{"formula": "Co4Fe5", "sg": "I4/mmm", "xc": "GGA-PBEsol", "magnetic moment [μB/atom]": 2.2}
{"formula": "AlNOZn (100)", "sg": "Pca2_1", "case": "8.2 Å thick layer", "xc": "GGA-PBEsol", "E_surf [J m⁻²]": 1.6}
{"formula": "S3SeSn2TaTe2", "sg": "Cm", "xc": "rev-vdW-DF2", "DOS within ~0.4 eV of EF [states/eV per atom]": 0.402, "excess enthalpy over a mechanical mixture of Cm TaSn2S3Se3 and Cm TaSn2S3Te3 [meV per atom]": -5.516}
{"formula": "Cu2O10P2U", "sg": "C2/m", "xc": "GGA-PBEsol", "lattice constant a [angstrom]": 14.12, "unit-cell parameter b [angstrom]": 5.775, "c [angstrom]": 5.039, "lab value": "a = 14.04, b = 5.76, c = 5.028 Å (on the paper's own axes)"}
{"formula": "Cr5NaSe8", "sg": "C2/m", "case": "neutral vacant Se site (Va_Se) (site 4 of 4), 28-atom cell, chemical potentials of the pure elements", "xc": "SCAN+rVV10", "remark": "doubtful: it includes the strain energy of another functional's geometry", "defect formation enthalpy ΔHf [eV]": 2.5}
{"formula": "CuHfNi2 (100)", "sg": "I4/mmm", "case": "5.6 Å thick layer", "xc": "HISS+SOC", "workfunction [eV]": 4.0}
{"formula": "Ni2Se3 (10-11)", "sg": "R-3c", "case": "7.5 Å thick layer", "xc": "DFT-LDA", "calculated E_gap [eV]": 0.0}
{"formula": "Y4Ir7Ge6", "sg": "Im-3m", "case": "neutral Ir interstitial, 34-atom cell, from the pure elements", "xc": "MS-PBEl", "remark": "doubtful: it includes the strain energy of another functional's geometry", "defect formation enthalpy ΔHf [eV]": 3.9}